NdBi (Fm-3m): calculated and measured properties

Formation energy: calculated: DFT (r2SCAN) -1.208 eV/atom; r2SCAN+rVV10 -1.216 eV/atom | experiment: -53.2 kcal/mol, or -1.15 eV/atom (formation enthalpy, NaCl type); -222.9 kJ/mol, or -1.155 eV per atom (formation enthalpy, give or take 0.022, at room temperature, by direct calorimetry)
Volume: calculated: DFT (r2SCAN) 34.42 Å³/atom; r2SCAN+rVV10 33.86 Å³/atom | experiment: 33.14 Å³/atom (diffraction)